Simulation summary

DFT (r2SCAN) run on TiGa3 (P4/mmm), on the lattice of TiAl3 finished: DOS within ~0.2 eV of EF = 0.581 states/eV per atom, average Fermi velocity = 5.026 10⁵ m/s, polarization-averaged intraband plasma energy = 5.448 eV, bare in-plane plasma frequency ωp,ab = 5.464 eV, intraband plasma frequency ωp (E ∥ c) = 5.417 eV, product of resistivity and electron mean free path, averaged over directions = 9.861 10⁻¹⁶ Ω m²
DFT-PBEsol run on Al3N2As (P3m1) finished: cell volume per atom = 13.6 Å³/atom
DFT-PBEsol run on Ba3CdF8 (Pm-3m) finished: cell volume per atom = 17.5 Å³/atom
DFT-PBEsol run on SrPb (Cmcm) finished: cell volume per atom = 35.4 Å³/atom; vs measured: volume = 35.66 Å³/atom (diffraction)
DFT (r2SCAN) run on rock-salt sodium bromide (Fm-3m), -1% uniaxial strain along [001] finished: ΔE vs. the undeformed cell = 0.408 meV per atom, uniaxial stress (+ tensile, − compressive) = -0.451 GPa
DFT-PBEsol run on rock-salt sodium fluoride (Fm-3m) finished: Poisson's ratio (Voigt–Reuss–Hill average) = 0.235, vL (polycrystal) = 5.749 km/s, speed of sound (shear waves, polycrystal) = 3.384 km/s, Debye temperature from elastic constants = 482.5 K; vs measured: Poisson's ratio = 0.236 (isotropic average of measured elastic constants), longitudinal speed of sound = 5.666 km/s (isotropic speed), transverse speed of sound = 3.33 km/s (isotropic speed), Debye temperature = 492 K (from elastic constants at 4.2 K)
DFT-PBEsol run on L12 TiPd3 finished: electron-phonon interaction constant lambda = 0.067, electron mean free path λ (300 K) = 43.47 nm
mBJ run on Na2LiSb (P6_3mc) finished: hole effective mass (harmonic mean over directions) = 0.551 m_0